Simulation summary

[PBE] Ga2Al2N3As in Cm: volumetric mass density = 4.609 g/cm3, average nearest-neighbor distance = 1.994 angstrom, cell length a = 12.66 angstrom, b-axis lattice constant = 3.343 angstrom, unit-cell parameter c = 5.981 angstrom, conventional-cell β = 117.9 deg
[PBEsol] intermetallic Ti₂Ni in I4/mcm: volume per atom = 14 Å^3/atom; vs experimental value: Ti2Ni (Fd-3m): volume = 14.94 Å³/atom (diffraction)
[LDA] SnGe₅Si₂ in R3m, +1.5% biaxial strain parallel to (0001): density of states within about 0.2 eV of the Fermi energy = 0.027 states/eV per atom, strain-induced change in total energy = 5.052 meV atom⁻¹, direction-averaged in-plane stress σ_ip (positive for tension) = 2.389 GPa
[SevenNet-l3i5 (machine-learned potential)] HfZr₂VN₄ (hafnium zirconium vanadium nitride) in Pmm2: volume per atom = 11 Å^3/atom
[r2SCAN] Ni₈Ge₃Si in Pmm2, uniaxially strained by -0.75% along [010]: density of states within about 0.4 eV of the Fermi energy = 0.530 states/eV per atom, strain-induced change in total energy = 0.560 meV atom⁻¹, σ_uniaxial (tensile > 0) = -2.100 GPa
[HSE06@PBE] GaAlAsSb in Pmm2: computed minimum direct energy gap = 0.935 eV
[PBEsol] wurtzite zinc monosulfide in P6₃mc: volume per atom = 19 Å^3/atom; vs experimental value: volume = 19.81 Å³/atom (diffraction)
[PBEsol] Ca₃ZrCAs₂ in P6̄m2: cell length a = 4.135 angstrom, unit-cell parameter c = 11.21 angstrom, volumetric mass density = 3.735 g/cm3, average nearest-neighbor distance = 2.610 angstrom
[PBE] Ca2AgInO4 in P4/mmm (remark: doubtful): reciprocal of the direction-averaged inverse hole effective mass = 0.637 mₑ
[PBE] AsCuS₂ in P3m1: volume per atom = 19 Å^3/atom
[PBEsol] intermetallic Co₂Pd in P6̄m2: total magnetic moment per atom = 1.3 μB/atom
[LDA] YZn₃PAs₂ in P6̄m2: cell length a = 4.392 angstrom, unit-cell parameter c = 10.30 angstrom, volumetric mass density = 4.497 g/cm3, average nearest-neighbor distance = 2.368 angstrom
[HSE06] Hg₂SeTe in R3m: computed band-gap energy = 0.0 eV
[LDA] intermetallic FeCo₃ in Cmmm, -2.4% biaxial strain parallel to (001) (remark: doubtful): volume per atom = 9 Å^3/atom
[PET-OMat-S (machine-learned potential)] Sn₂Ge₅Si in P3m1, uniaxially strained by +0.75% along [0001]: strain-induced change in total energy = 0.499 meV atom⁻¹, σ_uniaxial (tensile > 0) = 0.790 GPa
[SevenNet-0 (machine-learned potential)] Sn2GeSi in P3m1: minimum optical phonon frequency ω_min at the Γ point (imaginary modes negative) = 46.87 cm⁻¹